DFT results

According to DFT-r2SCAN, the samarium silver silicide SmAg2Si2 in I4/mmm has a volume of 19 Å³/atom. Measurements on it find a volume of 18.58 Å³/atom (diffraction).
According to DFT-r2SCAN, Ba4Ag2O in P21/m has a volume of 40 Å³/atom.
At the DFT-r2SCAN level, the magnesium mercury telluride MgHgTe2 in R3m shows a volume of 35 Å³/atom.
According to HSEsol, Mg5Se4S in Immm has a volume of 19 Å³/atom.
According to DFT-r2SCAN, hcp Tm has a volume of 31 Å³/atom. Experiment gives it a volume of 30.10 Å³/atom (diffraction).
According to DFT-r2SCAN, V2Te2O9 in Fdd2 has a volume of 13 Å³/atom. Measurements on V2Te2O9 (Fdd2) find a volume of 13.21 Å³/atom (diffraction).
At the DFT-PBEsol level, Zr3ZnN in Cmcm shows a volume of 17 Å³/atom.
According to DFT-r2SCAN, TlYP2Se6 in P21 has a volume of 27 Å³/atom.
According to DFT-PBEsol, the niobium cobalt germanide Nb2Co3Ge in P63/mmc has a volume of 13 Å³/atom.
According to DFT-r2SCAN, Sc2Si2O7 in P-1 has a volume of 11 Å³/atom. Experiment gives Sc2Si2O7 (C2/m) a volume of 11.47 Å³/atom (diffraction).
At the DFT-r2SCAN level, IrSiTe in Pbca shows a volume of 19 Å³/atom.
According to DFT-r2SCAN, Li2CdGeO4 in Pmn21 has a volume of 12 Å³/atom. Experimentally, Li2CdGeO4 (Pmn21) has a volume of 11.65 Å³/atom (diffraction).
At the DFT-r2SCAN level, Rh2CdGa intermetallic in P4/mmm shows a volume of 15 Å³/atom.
At the DFT-r2SCAN level, CdZnSi2As4 in I-4 shows a volume of 23 Å³/atom.
At the DFT-r2SCAN level, the magnesium indium sulfide Mg3In2S6 in C2 shows a volume of 20 Å³/atom.
According to optB86b-vdW, the hafnium telluride Hf3Te2 in P-3m1 has a volume of 25 Å³/atom.